Computed values

r²SCAN predicts that RuPd5 [C2/m] (+1.6% uniaxial strain along [100]) has a volume of 14.8 Å³/atom.
LDA gives φ-AgIn2 [I4/mcm] (+0.75% uniaxial strain along [001]) a volume of 21.0 Å³/atom. Experiment gives unstrained AgIn2 (I4/mcm) a volume of 22.17 Å³/atom (diffraction).
r²SCAN gives X2 phase Y<sub>2</sub>SiO<sub>5</sub> a volume of 13.4 Å³/atom. In the lab, it shows a volume of 13.32 Å³/atom (diffraction).
PBEsol gives Ag2InSbSe4 [I-4m2] a volume of 22.2 Å³/atom.
r²SCAN predicts that KTlPb2Br6 [R3] has a volume of 38.5 Å³/atom.
PBEsol gives cubic perovskite BaNbO3 [Pm-3m] (-1% biaxial strain in the (110) plane) a volume of 13.3 Å³/atom. In the lab, unstrained BaNbO3 (Pm-3m) shows a volume of 13.18 Å³/atom (diffraction).
B3LYP predicts that BeCu<sub>2</sub>ZrS<sub>4</sub> [I-42m, No. 121] has a volume of 19.4 Å³/atom.
LDA gives SiN [Pnnm, No. 58] (external pressure of 8 GPa) a volume of 11.4 Å³/atom.
r²SCAN gives NbCr<sub>3</sub>Al<sub>2</sub>C<sub>2</sub> [P3m1, No. 156] ((0001)-plane biaxial strain: -1%) a volume of 11.7 Å³/atom.
HSE06+D3 gives C7H6ClN3O4S2 [P1] (+1.5% biaxial strain in the (001) plane) a volume of 11.6 Å³/atom. In the lab, unstrained C7H6ClN3O4S2 (P1) shows a volume of 11.34 Å³/atom (130 K, diffraction).
r²SCAN gives Cr<sub>2</sub>TaNbC<sub>4</sub> [R3m, No. 160] (ordered R3m structure with 30% unlike-atom pairs) a volume of 10.2 Å³/atom.
r²SCAN gives Tl<sub>2</sub>ZnF<sub>4</sub> [I4/mmm, No. 139] ((001)-plane biaxial strain: +2%) a volume of 17.1 Å³/atom.
rVV10 predicts that C16H22Br6F2N2Pb [P-1] has a volume of 12.3 Å³/atom.
rev-vdW-DF2 gives PtTeSe [P-3m1, No. 164] a volume of 22.8 Å³/atom.
PET-OMat-S (machine-learned potential) gives RuPtCu2Al2 [Fmm2] a volume of 14.4 Å³/atom.
MACE-MPA-0 (machine-learned potential) predicts that AuGeSb [F-43m] (+1% uniaxial strain along [110]) has a volume of 24.0 Å³/atom.
MS-B86bl predicts that Cs<sub>2</sub>LiMnH<sub>6</sub> [P-3m1, No. 164] has a volume of 17.6 Å³/atom.
PET-OMat-S (machine-learned potential) gives In<sub>4</sub>GaAs<sub>3</sub>Sb<sub>2</sub> [Imm2, No. 44] a volume of 25.1 Å³/atom.
PBEsol predicts that In<sub>3</sub>Ga<sub>3</sub>P<sub>5</sub>As [P3m1, No. 156] (uniaxial strain ∥ [1-100]: -2%) has a volume of 22.9 Å³/atom.
r²SCAN predicts that Sc<sub>2</sub>Ni<sub>2</sub>Zn [Immm, No. 71] ((010)-plane biaxial strain: -0.75%) has a volume of 15.6 Å³/atom.
r2SCAN+D3(BJ) predicts that S [P4<sub>2</sub>/mnm, No. 136] (external pressure of 4 GPa) has a volume of 20.0 Å³/atom. As measured, S (Fddd) at ambient pressure has a volume of 25.52 Å³/atom (diffraction).
MACE-MPA-0+D3(BJ) (machine-learned potential) gives SbGaO3 [P4mm] a volume of 12.7 Å³/atom.
PBEsol predicts that Sr<sub>3</sub>Mg<sub>2</sub>P<sub>4</sub> [C2/m, No. 12] has a volume of 23.9 Å³/atom.
r²SCAN predicts that ScV<sub>2</sub>B<sub>6</sub> [P6/mmm, No. 191] (ordered P6/mmm structure with 42% unlike-atom pairs) has a volume of 8.4 Å³/atom.
r²SCAN predicts that Ca3GeO5 [P-43m] (-1% biaxial strain in the (001) plane) has a volume of 14.4 Å³/atom.
rev-vdW-DF2 predicts that TaSe<sub>2</sub> [Fmm2, No. 42] has a volume of 22.6 Å³/atom. In experiments on TaSe2 (P63/mmc), the volume is 21.67 Å³/atom (diffraction).
revTPSS predicts that In<sub>5</sub>PSb<sub>4</sub> [R3m, No. 160] has a volume of 33.2 Å³/atom.
r²SCAN gives La4Ga3 [R-3] a volume of 28.0 Å³/atom.
HSE06 predicts that Sc2FeAl4Si2 [I4/mmm] has a volume of 16.4 Å³/atom.
optPBE-vdW gives Na<sub>2</sub>TlPS<sub>4</sub> [I-42m, No. 121] a volume of 25.5 Å³/atom.
PET-OMat-S (machine-learned potential) predicts that Nb<sub>3</sub>Cr<sub>3</sub>Ge<sub>2</sub> [R32, No. 155] has a volume of 14.7 Å³/atom.
PBEsol gives Ru<sub>3</sub>Co<sub>2</sub>Al<sub>5</sub> [R-3m, No. 166] (external pressure of 6 GPa) a volume of 12.1 Å³/atom.